Computed values

Li2NaPb [Fm-3m] by PET-OMat-S (machine-learned potential) => volume 21.7 Å³/atom
tetragonal InSb [No. 123] by r²SCAN => volume 27.2 Å³/atom [experimental value: InSb (F-43m): volume 34.12 Å³/atom (diffraction)]
hcp Al [No. 194] by MEAM (force field) => volume 16.7 Å³/atom [experimental value: Al (Fm-3m): volume 16.60 Å³/atom (diffraction)]
orthorhombic Sn$_8$AuPd [No. 21] by GGA-PBE => volume 25.7 Å³/atom
cuprite (Cu$_2$O) by rigid-ion Morse (force field) => volume 13.0 Å³/atom [experimental value: volume 12.96 Å³/atom (diffraction)]
monoclinic GaScO$_3$ [No. 12] by SevenNet-l3i5 (machine-learned potential) => volume 12.2 Å³/atom
cubic SnBaO$_3$ [No. 221] by GGA-PBEsol => volume 14.1 Å³/atom [experimental value: volume 13.87 Å³/atom (diffraction)]
In2AlN3 [Imm2] by PET-OMat-S (machine-learned potential) => volume 14.0 Å³/atom
orthorhombic CuBa$_2$O$_3$ [No. 71] by MACE-MPA-0 (machine-learned potential) => volume 17.5 Å³/atom
Hf2Zr2S4TeSe3 [P1] by DFT-LDA => volume 27.3 Å³/atom
rhombohedral InScN$_2$ [No. 166] by PET-OMAD-S (machine-learned potential) => volume 11.8 Å³/atom
rhombohedral BiGa$_6$PO$_{14}$ [No. 160] by GGA-PBE => volume 12.1 Å³/atom
monoclinic Ti$_3$HfN$_4$ [No. 12] by GGA-PBEsol => volume 9.9 Å³/atom
lautite (CuAsS) [No. 62] by MACE-MPA-0 (machine-learned potential) => volume 20.1 Å³/atom [experimental value: volume 19.37 Å³/atom (diffraction)]
AlIn2Ga3As6 [P31m] by GGA-PBEsol => volume 24.6 Å³/atom
rhombohedral Ta$_2$LiNaO$_6$ [No. 146] by r²SCAN+D3(BJ) => volume 11.8 Å³/atom
triclinic Ga$_3$AlPb$_2$O$_8$ [No. 1] by DFT-LDA => volume 14.3 Å³/atom
trigonal Ta$_6$C$_2$N [No. 149] by GGA-PBEsol => volume 13.4 Å³/atom
L21 AlRu$_2$Nb by MACE-MPA-0 (machine-learned potential) => volume 14.9 Å³/atom [experimental value: volume 14.43 Å³/atom (diffraction)]
monoclinic Ga$_2$In$_6$P$_6$AsSb [No. 8] by MACE-MPA-0 (machine-learned potential) => volume 26.6 Å³/atom
rutile VO2 [P42/mnm] by MACE-MPA-0 (machine-learned potential) (remark: doubtful: it relaxed to a cell whose proportions differ from the given one's by over 8%) => volume 10.3 Å³/atom [experimental value: volume 9.77 Å³/atom (diffraction)]
orthorhombic Cu$_2$MoTi [No. 31] by EAM (force field) => volume 14.6 Å³/atom
TiSn3S4Te2Se2 [Cm] by PET-OMat-S (machine-learned potential) => volume 27.4 Å³/atom
orthorhombic Sn$_8$CuAu [No. 21] by MACE-MPA-0 (machine-learned potential) => volume 25.4 Å³/atom